DFT results

| compound | symmetry | system | theory | computed bandgap [eV] | observed |
|---|---|---|---|---|---|
| CoGeMnZr | F-43m, No. 216 | (001) plane strained biaxially by +3%, remaining dimensions unchanged | HSE | 1.01 | - |
| BiRb3Se4 | I-43m, No. 217 | - | r²SCAN+SOC | 1.11 | - |
| CGe2Pt3Zr3 | I-4m2, No. 119 | - | PBEsol0 | 1.68 | - |
| SrHfSi2O7 | Cmcm | - | HSE | 6.29 | - |
| BaBiFMg | P4/nmm, No. 129 | -2% equibiaxial strain in (001) | WC | 0.98 | unstrained BaBiFMg (LaOAgS-type (1111) tetragonal, P4/nmm): band gap 0.9 eV (powder, diffuse reflectance) |
| wolframite-type MgO4W | P2/c, No. 13 | - | r²SCAN | 3.80 | band gap 4.06 eV (wolframite, monoclinic) |
| cubic diamond (C) | - | - | MS0 | 5.07 | band gap 5.47 eV (diamond, undoped) |
| Cd5Se6Sr | C2/m, No. 12 | - | N12-SX | 1.22 | - |
| InAl4N2As3 | I-4m2 | - | TASK | 0.00 | - |
| AlBN2 | Pmc21, No. 26 | -1% equibiaxial strain in (001) | mTASK | 5.88 | - |
| O5SbV | C2/c, No. 15 | - | HSE | 3.61 | - |
| Ga3InO6 | Cm, No. 8 | - | r²SCAN+rVV10 | 2.60 | In0.5Ga1.5O3 (alloy, monoclinic beta-Ga2O3 type (dominant), C2/m): band gap 4.55 eV (film) |
| Tl2ZnGeS4 | I-42m | - | SCAN+rVV10 | 0.87 | - |
| Au2Ba4O6S2Sr | C2/m, No. 12 | - | GGA-PBEsol | 1.12 | - |
| Ca2LaNbO6 | R3, No. 146 | at 8 GPa | RS-DDH | 6.02 | - |
| AlZn3 | R-3m | +3% biaxial strain in the (0001) plane | HSE | 0.00 | - |
| Ag2S3Sc2Se | C2, No. 5 | -1% equibiaxial strain in (001) | HSE | 2.67 | - |
| Y3Co2Zn | P4/mmm | - | HSE | 0.00 | - |
| CuHg3 | Pm-3m, No. 221 | - | MS0 | 0.00 | - |
| CdMg2O4Zn | R3m, No. 160 | +3% uniaxial deformation along [0001], cell otherwise fixed | HSE | 2.82 | - |
| GaAlN2 | R3m | +3.6% biaxial strain in the (0001) plane | DD-r²SCANH | 3.91 | - |
| Al2AsSb | P-4m2, No. 115 | - | GGA-PBEsol | 0.62 | - |
| AgAsF12Sb | P1, No. 1 | - | HSE06+D3(BJ) | 0.00 | - |
| K4NiSb2S8 | P-1 | on the lattice of K4NiP2S8 | GW (G0W0 from r²SCAN) | 2.48 | - |
| spinel CdGa2O4 | - | - | r²SCAN | 2.35 | band gap 3.5 eV (powder, diffuse reflectance) |
| AlCu4Ti | Cmmm, No. 65 | - | HSE | 0.00 | - |
| AuInNiPd | Pmmm, No. 47 | - | rev-vdW-DF2 | 0.00 | - |
| Mg2V2O7 | C2/m | - | AM05 | 2.51 | - |
| AtHfN | Pmmn, No. 59 | - | LAK | 1.67 | - |
| BaO3S | P21/m, No. 11 | lattice fixed to that of BaSeO3 | HSE | 5.91 | - |
| AsCaMgSbSr | Cmc21, No. 36 | - | HSE | 1.60 | - |
| W2Al2S5O3 | P1 | - | AM05 | 0.00 | - |